Computed values

When zircon (ZrSiO$_4$) is calculated with GGA-PBEsol, the lattice constant a is 6.618 Å, the lattice constant c is 5.986 Å, the density is 4.644 g/cm³, the mean distance to the nearest neighbour is 1.715 Å and the mean distance from Zr to its 8 nearest neighbours is 2.197 Å. When it is measured, a = 6.604, c = 5.979 Å (zircon, powder, synthetic, undoped, X-ray diffraction) and the density is 4.6 g/cm³ (zircon, natural zircon sand grains).

We ran GGA-PBEsol on wurtzite beryllium telluride and found that its lattice constant a is 3.952 Å and its lattice constant c is 6.527 Å.

We ran GGA-PBEsol on Au5Sb in R32 and found that its lattice constant a is 5.194 Å and its lattice constant c is 13.97 Å.

We ran GGA-PBE on CuInF$_4$ in Cmmm and found that its lattice constant a is 6.916 Å, its lattice constant b is 7.545 Å, its lattice constant c is 3.374 Å, its density is 4.798 g/cm³, its mean distance to the nearest neighbour is 2.145 Å and its mean distance from In to its 6 nearest neighbours is 2.158 Å.

We ran GGA-PBEsol on the point defect Al$_\text{Si}$ (site 1 of 4) in 8H-silicon carbide (dopant: Al, 4.17%) and found that its lattice constant a is 3.088 Å, its lattice constant c is 20.20 Å, its mean distance from the doped site to its 4 nearest neighbours is 1.987 Å and its change in volume per atom is 0.697 %.

We ran GGA-PBEsol on the point defect B$_\text{C}$ (site 2 of 3) in Hf$_2$Ti$_2$C$_3$N in R3m (dopant: B, 16.7%) and found that its lattice constant a is 3.145 Å, its lattice constant c is 31.03 Å, its mean distance from the doped site to its 6 nearest neighbours is 2.309 Å and its change in volume per atom is 1.363 %.

When Sn2Si3CGe4 in Imm2 is calculated with GGA-PBE, the lattice constant a is 3.903 Å, the lattice constant b is 3.977 Å, the lattice constant c is 28.34 Å, the density is 4.711 g/cm³, the mean distance to the nearest neighbour is 2.366 Å and the shortest distance between two atoms is 2.134 Å.

When CoPt$_2$Al$_2$ in Imm2 is calculated with GGA-PBE, the lattice constant a is 2.786 Å, the lattice constant b is 3.721 Å, the lattice constant c is 13.58 Å, the density is 11.87 g/cm³, the mean distance to the nearest neighbour is 2.492 Å and the shortest distance between two atoms is 2.447 Å.

We ran GGA-PBEsol on CaAg in Cmcm and found that its lattice constant a is 4.045 Å, its lattice constant b is 11.13 Å and its lattice constant c is 4.600 Å. As measured, it has a = 4.052, b = 11.447, c = 4.644 Å (single crystal, single-crystal X-ray diffraction, on the paper's own axes).

We ran GGA-PBEsol on MgGaN in P4/nmm and found that its lattice constant a is 3.170 Å, its lattice constant c is 7.455 Å, its density is 4.789 g/cm³, its mean distance to the nearest neighbour is 1.955 Å and its shortest distance between two atoms is 1.860 Å.

We ran r2SCAN meta-GGA on the point defect W$_\text{Nb}$ (next to 6 C) in Nb$_4$C$_3$N in P$\bar{6}$m2 (dopant: W, 8.33%) and found that its lattice constant a is 6.035 Å, its lattice constant c is 2.861 Å, its mean distance from the doped site to its 6 nearest neighbours is 2.225 Å and its change in volume per atom is -0.905 %.

We ran GGA-PBEsol on ScZr$_3$N in Cmcm and found that its lattice constant a is 3.223 Å, its lattice constant b is 12.26 Å, its lattice constant c is 9.459 Å, its density is 5.910 g/cm³, its mean distance to the nearest neighbour is 2.371 Å and its mean distance from Zr to its 2 nearest neighbours is 2.253 Å.